* MgZn4Se2Te3 (I-4m2), uniaxial [001] strain of +2.4%: hybrid DFT (HSE06) theoretical band gap 2.0 eV
* CuSc2O (R3m): LDA+U theoretical band gap 0.0 eV
* Cd2Hg2ZnS5 (I-4m2), -1.5% equibiaxial strain in (001): TASK theoretical band gap 1.6 eV
* Nb4VCrC2N4 (Cm), +1.5% equibiaxial strain in (100): DFT (r2SCAN) theoretical band gap 0.0 eV
* NaLiBeS2 (Ima2): HISS theoretical band gap 5.6 eV
* CuO (P4_2/mmc), uniaxial [001] strain of +2.4%: hybrid DFT (HSE06) theoretical band gap 0.0 eV
* BaZn2Ge2 (I4/mmm): HISS+SOC theoretical band gap 0.0 eV
* Li2ZnBrCl3 (Cm): DFT (r2SCAN) theoretical band gap 4.8 eV
* RbCa2Cl5 (Immm), +3.6% shear deformation between [010] and [100]: DD-r²SCANH+SOC theoretical band gap 8.1 eV
* Cu2SnTe3 (Imm2): LDA+U theoretical band gap 0.0 eV
* Ga2S5 (C2/m): HSE06+D3(BJ) theoretical band gap 2.1 eV
* Ca3Ti2O7 (I4/mmm), constrained to the Sr3Ti2O7 lattice: r²SCAN+D3(BJ)-ATM theoretical band gap 2.3 eV [measured: unstrained Ca3Ti2O7 (Cmc21): band gap 3.94 eV (single crystal, 300 K, optical absorption)]
* Zn8SeTe7 (P3m1): r²SCAN0 theoretical band gap 2.6 eV
* Cu2SnBr6 (R-3): HSE06+D3 theoretical band gap 1.6 eV
* Y2AsN (P4/mmm), at a pressure of 5 GPa: hybrid DFT (HSE06) theoretical band gap 0.0 eV
* BiSAt (P21/m), +4.5% uniaxial strain along [100], other dimensions held: r²SCAN+D3(BJ) theoretical band gap 1.7 eV
* SnB2ZrS3O3 (P1): PBE0-1/3 theoretical band gap 4.2 eV
* Ca2PdAuP2 (P-6m2): HSEsol+SOC theoretical band gap 0.0 eV
* SrZnF5 (C2/c): hybrid DFT (HSE06) theoretical band gap 0.0 eV
* Ag2CdSiSe4 (I-42m), ε = +1% along [001], all other strain components zero: B3LYP+SOC theoretical band gap 1.4 eV
* PtS (P4_2/mmc), +2.25% shear deformation between [001] and [100]: hybrid DFT (HSE06) theoretical band gap 1.6 eV [measured: PtS (tetragonal, B17, P42/mmc): band gap 0.64 eV (polycrystal, thermal gap, p-type)]
* FeCo2Pb (Fm-3m): hybrid DFT (HSE06) theoretical band gap 0.0 eV
* SrZn2GaSi (I4mm), uniaxial [100] strain of +0.8%: hybrid DFT (HSE06) theoretical band gap 0.0 eV
* Hf2Pb (Cmcm): DFT (r2SCAN) theoretical band gap 0.0 eV
* BaMgZrSe4 (P4/nbm), +0.8% biaxial strain in the (001) plane: hybrid DFT (HSE06) theoretical band gap 3.4 eV
* Pb2SSe (I4_1/amd), at a pressure of 1 GPa: DSH theoretical band gap 0.5 eV [measured: PbS0.5Se0.5 (alloy, Fm-3m) at ambient pressure: band gap 0.33 eV (300 K)]
* α-TeO2 (P41212), +2.4% uniaxial strain along [100], other dimensions held: DFT (PBEsol) theoretical band gap 2.8 eV [measured: unstrained TeO2 (α, P41212): optical gap 3.75 eV]
* K3GeSe3 (C2/m): GW (G0W0@r²SCAN) theoretical band gap 3.7 eV
* Nb3Ru (Fm-3m), at 10 GPa: OFR2 theoretical band gap 0.0 eV
* LuBiO3 (R-3), at 4 GPa: hybrid DFT (HSE06) theoretical band gap 3.6 eV
* V2S (P4/nmm): HSE06+D3(BJ) theoretical band gap 0.0 eV
* Cu2CdTiSTe3 (Cm): hybrid DFT (HSE06) theoretical band gap 0.9 eV